Calculated properties

- AlGa3O6 (Cm, no. 8): PET-MAD-S 1.6+D3(BJ) (machine-learned potential) mean atomic volume 10.1 Å^3/atom
- Ge4SSe3 (Pm), +2% uniaxial strain along [100]: rev-vdW-DF2 calculated bandgap 0.91 eV [lab value: GeS0.25Se0.75 (alloy, Pnma): band gap 1.27 eV (nanostructure, diffuse reflectance)]
- zinc-blende TaN (F-43m): GGA-PBE mean atomic volume 13.3 Å^3/atom [lab value: TaN (P6/mmm): volume 11.28 Å³/atom (diffraction)]
- InAlO3 (R3c, no. 161), -0.8% biaxial strain parallel to (0001): AM05 electron effective mass m* 0.29 m_0
- Sn2GeSiTe8 (P-42m, no. 111): revPBE density of electronic states g(E) within roughly 0.4 eV on either side of the Fermi level 0.607 states/eV per atom
- Sn5S9Se, free-standing 2D crystal, +1% in-plane biaxial strain: GGA-PBE calculated direct gap Eg,dir 1.278 eV
- FeSnGe (Ima2, no. 46), opposite spins on successive (100) layers: r²SCAN (remark: doubtful: it includes the strain energy of another functional's geometry) energy difference E − E(FM start) 436.0 meV per Fe atom
- W7Ru (Im-3m, no. 229): SevenNet-l3i5 (machine-learned potential) formation energy from the elements 0.03 eV/atom
- ZnFe5O8 (F-43m, no. 216), -1.2% axial strain in the [110] direction: GGA-PBE (remark: doubtful) density of electronic states g(E) within roughly 0.4 eV on either side of the Fermi level 0.514 states/eV per atom, spin polarization P close to the Fermi level -40.43 %
- MoHfN2 (P-6m2, no. 187), under +1.5% shear between [11-20] and [1-100]: MACE-MPA-0 (machine-learned potential) strain-induced change in total energy -1.569 meV per atom, shear component of the stress tensor -0.809 GPa
- GaInP2 (R-3m, no. 166): PET-OMAD-S (machine-learned potential) mean atomic volume 18.3 Å^3/atom
- carborundum (P3m1, no. 156): GFN1-xTB (tight binding) mean atomic volume 11.3 Å^3/atom [lab value: SiC (R3m): volume 10.33 Å³/atom (diffraction)]